KCuTe3 (C2/c), no spin
functional: HSE06
calculated minimum vertical gap between the valence and conduction bands: 0.99 eV
density: 4.65 g cm⁻³

triclinic ordered Hf0.875Zr0.125O2 (P1)
functional: r²SCAN+rVV10
rigidity modulus: 120 GPa
elastic modulus: 306 GPa

tetragonal Zr2Pt (I4/mcm), (332) surface
functional: r2SCAN
surface energy per unit area: 1.88 J/m2

trigonal Li2CuGa3 (P3m1)
functional: r2SCAN
formation energy per atom: -0.22 eV atom⁻¹

Cs4ZrTe4 (C2/c)
functional: r²SCAN+rVV10
magnetic moment per atom: 0.00 Bohr magnetons per atom

HfSeS (P3m1)
functional: the single-layer tool (HSE06, on r²SCAN+D4's structure)
Eg (HSE06, freestanding monolayer): 1.60 eV

La2Cu2Ga (Immm)
functional: r2SCAN
magnetic moment per atom: 0.00 Bohr magnetons per atom

orthorhombic TiCoSi (Pnma)
functional: PBEsol
formation energy per atom: -0.88 eV atom⁻¹

AuGa (P21/m)
functional: r2SCAN
calculated band gap: 0.00 eV
observed: AuGa (Pnma): band gap 0 eV (a metal, no gap)

Sr4BiRuV6O22 (P1)
functional: r2SCAN
remark: the magnetic order is undecided
largest site-resolved magnetic moment: 0.60 μB
saturation magnetic polarisation Js: 0.02 T
E(lowest non-FM order) − E(FM): 0.0 meV per magnetic atom

hexagonal SrPt3Ag2 (P6/mmm)
functional: r2SCAN
magnetic moment per atom: 0.00 Bohr magnetons per atom

triclinic Zr15N16 (P-1), (13-1) surface
functional: r2SCAN
remark: on (13−1), with the saddle 0.87 eV below the gas
dissociative adsorption barrier of gas-phase H2O (r2SCAN): 0.00 eV

MgZnS2 (P-4m2)
functional: r²SCANh
magnetic moment per atom: 0.00 Bohr magnetons per atom

Ca2In (Pnma), (100) surface
functional: r2SCAN
remark: on the first side of (100), O next to Ca, H to Ca and In
DFT-r2SCAN energy of side-by-side H2O dissociation products: -2.39 eV

rhombohedral KGdS2 (R-3m)
functional: r2SCAN
largest site-resolved magnetic moment: 6.97 μB
saturation magnetic polarisation Js: 0.00 T
E(lowest non-FM order) − E(FM): -2 meV per magnetic atom

tetragonal ordered CdTe0.25Se0.25S0.5 (I-42m)
functional: r²SCAN+rVV10
magnetic moment per atom: 0.00 Bohr magnetons per atom